formula & space group & case & theory & remark & result & expt. \\
\hline
C1 Si1 Ta1 V1 & R3m, No. 160 & (0001)-plane biaxial strain: +2.25% & DFT (PBE) & - & strain along the (0001) plane normal -2.532 % & - \\
SiO2 & P6222 & - & DFT (PBE) & - & calculated energy gap 5.6 eV & SiO2 (α-quartz, P3121): band gap = 8.9 eV \\
Be1 Cd2 S2 Se1 & P3m1, No. 156 & - & r2SCAN meta-GGA & - & volume 23 Å^3/atom & - \\
Fe1 Te2 & P6$_3$/mmc, No. 194 & - & rev-vdW-DF2 & - & heat of formation 0.0 eV atom⁻¹ & Fe1 Te2 (Pnnm): formation enthalpy = -17.2 kcal/mol (298 K) \\
hexagonal Na$_3$Bi & P6$_3$/mmc, No. 194 & - & DFT (PBE) & - & volume 32 Å^3/atom & - \\
Cd2 Nb2 O7 & Fd-3m, No. 227 & - & MACE-MPA-0 (machine-learned potential) & - & volume 13 Å^3/atom & volume = 12.67 Å³/atom (diffraction) \\
Nb1 O6 Sr2 Zr1 & P4/mmm, No. 123 & pressure: 10 GPa & DFT (PBE) & - & average DOS within approximately ±0.2 eV of the Fermi level 0.198 states/eV per atom & - \\
Al1 Ga1 N3 Sc1 & P3m1, No. 156 & - & PET-OMat-S (machine-learned potential) & - & volume 10 Å^3/atom & - \\
Mg1 O2 Zn1 & P3m1, No. 156 & uniaxial [0001] strain of +2%, laterally clamped & HSE06@PBE & - & calculated energy gap 3.3 eV & Mg0.5Zn0.5O (alloy): band gap = 4.5 eV (film, metastable solid solution) \\
Ag2ClF & P4/mmm & - & DFT (PBE) & - & C13 40.54 GPa; C33 89.00 GPa; C44 2.82 GPa; Poisson's ratio ν$_H$ in the Hill approximation 0.440; polycrystalline longitudinal elastic wave velocity v$_l$ 3.044 km/s; S-wave velocity of the polycrystalline material 0.996 km/s & - \\
Hf1 La2 N2 S2 & P-6m2, No. 187 & - & PET-MAD-S 1.6 (machine-learned potential) & without LO-TO splitting & maximum zone-center phonon frequency (no LO-TO splitting) 508 cm⁻¹ & - \\
Ga1 In1 P1 Sb1 & R3m, No. 160 & - & MACE-MPA-0 (machine-learned potential) & - & heat of formation -0.2 eV atom⁻¹ & - \\